- B19 TiPd: r2SCAN (remark: without LO-TO splitting) top optical phonon 247 cm-1
- potassium copper bismuth bromide (K2CuBiBr6) (No. 225), pressurized to 4 GPa: PBE (remark: without LO-TO splitting) top optical phonon 213 cm-1
- indium aluminum antimonide (InAlSb2) (No. 160), -2% uniaxial strain parallel to [0001]: PBE (remark: without LO-TO splitting) top optical phonon 305 cm-1
- beryllium cadmium sulfide (Be4CdS5) (No. 119): PBEsol (remark: without LO-TO splitting) top optical phonon 634 cm-1
- PbFCl-type ZrOS, -3% uniaxial strain parallel to [110]: r2SCAN (remark: without LO-TO splitting) top optical phonon 618 cm-1
- BiSbTe2 (No. 156), -1.2% equibiaxial strain in (0001): MACE-MPA-0+D3(BJ) (machine-learned potential) (remark: without LO-TO splitting) top optical phonon 171 cm-1
- Si3Ge2Sn (No. 156), +2.4% equibiaxial strain in (0001): LDA (remark: without LO-TO splitting) top optical phonon 425 cm-1
- anatase TiO2: GFN1-xTB (tight binding) (remark: without LO-TO splitting) top optical phonon 536 cm-1; vs experimental value: highest zone-centre phonon 639 cm⁻¹ (anatase, powder, Raman)
- Sn3Ge2C (P3m1): PET-OMat-S (machine-learned potential) (remark: without LO-TO splitting) top optical phonon 639 cm-1
- PtAsF, freestanding sheet, uniaxial strain of +3% in the sheet plane, transverse to the shortest primitive vector: PET-OMat-S (machine-learned potential) (remark: without LO-TO splitting) top optical phonon 312 cm-1
- HfZrGe2O8 (No. 12): SevenNet-0 (machine-learned potential) (remark: without LO-TO splitting) top optical phonon 721 cm-1
- HfZrNb2N4 (Pmmm): MACE-MPA-0 (machine-learned potential) (remark: without LO-TO splitting) top optical phonon 514 cm-1
- Au2MnGeS4 (No. 121): MACE-MPA-0 (machine-learned potential) (remark: without LO-TO splitting) top optical phonon 294 cm-1
- As2SeTe2, sheet: PET-OMat-S (machine-learned potential) (remark: without LO-TO splitting) top optical phonon 220 cm-1
- niobium nickel silicide (NbNiSi) (No. 216): PET-OMAD-S (machine-learned potential) (remark: without LO-TO splitting) top optical phonon 300 cm-1
- InGaSe2 (P-3m1), -2.4% biaxial strain in the (0001) plane: PET-OMAD-S+D3(BJ) (machine-learned potential) (remark: without LO-TO splitting) top optical phonon 279 cm-1
- hafnium tin oxide (Hf3SnO8) (No. 215): PBEsol (remark: without LO-TO splitting) top optical phonon 709 cm-1
- yttrium aluminum nitride (YAlN2) (No. 123): PET-MAD-S 1.6+D3(BJ) (machine-learned potential) (remark: without LO-TO splitting) top optical phonon 628 cm-1
- silver chromium oxide (AgCrO2) (No. 166), same cell size and shape as NaCrO2: MACE-MPA-0 (machine-learned potential) (remark: without LO-TO splitting) top optical phonon 546 cm-1
- indium sulfide (InS) (No. 187), -1.5% equibiaxial strain in (0001): PET-MAD-S 1.6+D3(BJ) (machine-learned potential) (remark: without LO-TO splitting) top optical phonon 314 cm-1; vs experimental value: unstrained InS (Pnnm): highest zone-centre phonon 317.6 cm⁻¹ (single crystal, 300 K, Raman scattering)
- hafnium zirconium titanium selenide (Hf2ZrTiSe8) (No. 111): MACE-MPA-0 (machine-learned potential) (remark: without LO-TO splitting) top optical phonon 247 cm-1
- magnesium zinc selenide (Mg5ZnSe6) (No. 65): MACE-MPA-0 (machine-learned potential) (remark: without LO-TO splitting) top optical phonon 208 cm-1
- Sc3GaAl4O12 (R3): SevenNet-l3i5 (machine-learned potential) (remark: without LO-TO splitting) top optical phonon 720 cm-1
- Ni2PAs (P-6m2), +3% biaxial strain in the (0001) plane: LDA (remark: without LO-TO splitting) top optical phonon 353 cm-1